DFT results

Crystal; Symmetry; Case; lab value; Functional; Result
δ-tungsten mononitride; -; Sb_W, 25% Sb; -; PBE; "a-axis lattice constant 2.981 Å; unit-cell parameter c 3.007 Å; doped-site bond distance d_avg, averaged over the 6 nearest neighbours 2.392 Å; volume change per atom 11.27 %"
CuPt-type In0.5Ga0.5P; -; -; -; PBEsol; "a-axis lattice constant 3.973 Å; unit-cell parameter c 19.99 Å"
alpha-stannous sulfide; Pnma, orthorhombic; Ga_Sn, 12.5% Ga; -; rev-vdW-DF2; "a-axis lattice constant 11.29 Å; b-axis lattice constant 3.965 Å; unit-cell parameter c 4.294 Å; doped-site bond distance d_avg, averaged over the 3 nearest neighbours 2.452 Å; volume change per atom -2.530 %"
Cu2GaInO4; P-3m1; -; -; PBEsol; "a-axis lattice constant 3.135 Å; unit-cell parameter c 11.52 Å"
ordered W0.5Mo0.5S0.5Te1.5; Imm2, orthorhombic; -; -; rev-vdW-DF2; "a-axis lattice constant 3.442 Å; b-axis lattice constant 27.66 Å; unit-cell parameter c 5.955 Å; mass density 8.138 g/cm³; mean distance to the closest neighbouring atom 2.625 Å; S–neighbour distance averaged over the 3 closest atoms 2.444 Å"
K3Au3Sb2; R-3m, rhombohedral; -; a = 6.198, c = 21.52 Å (diffraction); PBE; "a-axis lattice constant 6.380 Å; unit-cell parameter c 21.80 Å"
half-Heusler TaRuSb; -; Mn_Ru, 1 in 8; -; r2SCAN; "a-axis lattice constant 6.138 Å; doped-site bond distance d_avg, averaged over the 8 nearest neighbours 2.613 Å; volume change per atom -0.779 %"
GeMgSSe; Pmm2, orthorhombic; -; -; PBE; "a-axis lattice constant 3.849 Å; b-axis lattice constant 5.515 Å; unit-cell parameter c 3.912 Å"
LaAsTe; Pnma, orthorhombic; Se_As, 12.5% Se; -; PBEsol; "a-axis lattice constant 7.773 Å; b-axis lattice constant 4.179 Å; unit-cell parameter c 10.21 Å; doped-site bond distance d_avg, averaged over the 2 nearest neighbours 2.692 Å; volume change per atom 0.590 %"
Na4B2O5; C2/c, monoclinic; -; a = 10.618, b = 8.015, c = 6.287 Å (on the paper's own axes); PBE; "a-axis lattice constant 10.70 Å; b-axis lattice constant 8.069 Å; unit-cell parameter c 6.410 Å; mass density 2.474 g/cm³; mean distance to the closest neighbouring atom 1.737 Å; lattice angle β of the conventional cell 110.0 degrees"
TiTaCN; R3m, rhombohedral; -; -; r2SCAN; "a-axis lattice constant 3.085 Å; unit-cell parameter c 15.21 Å"
MnFeNi6; Fm-3m, cubic; -; -; PBEsol; "a-axis lattice constant 7.001 Å; mass density 8.962 g/cm³; mean distance to the closest neighbouring atom 2.475 Å; Ni–neighbour distance averaged over the 12 closest atoms 2.475 Å"
Ruddlesden–Popper Sr3V2O7; -; N_O (site 3 of 3), 14.3% N; -; PBEsol; "a-axis lattice constant 3.812 Å; unit-cell parameter c 20.12 Å; doped-site bond distance d_avg, averaged over the 2 nearest neighbours 1.855 Å; volume change per atom 0.522 %"
LiAg2Br3; P2/m, monoclinic; Ni_Ag (site 2 of 3), 1 in 8; -; PBEsol; "a-axis lattice constant 5.580 Å; b-axis lattice constant 5.613 Å; unit-cell parameter c 8.810 Å; doped-site bond distance d_avg, averaged over the 6 nearest neighbours 2.630 Å; volume change per atom -2.165 %"
ordered MgSn0.5Si0.5N2; I-4, tetragonal; Cu_Mg (site 2 of 2), 1 in 8; -; PBE; "a-axis lattice constant 4.738 Å; unit-cell parameter c 8.840 Å; doped-site bond distance d_avg, averaged over the 4 nearest neighbours 2.112 Å; volume change per atom -0.572 %"
In4Ga2P3Sb3; Pmm2, orthorhombic; Si_Sb (site 1 of 3), 1 in 6; -; PBEsol; "a-axis lattice constant 4.155 Å; b-axis lattice constant 4.268 Å; unit-cell parameter c 18.35 Å; doped-site bond distance d_avg, averaged over the 4 nearest neighbours 2.558 Å; volume change per atom -2.576 %"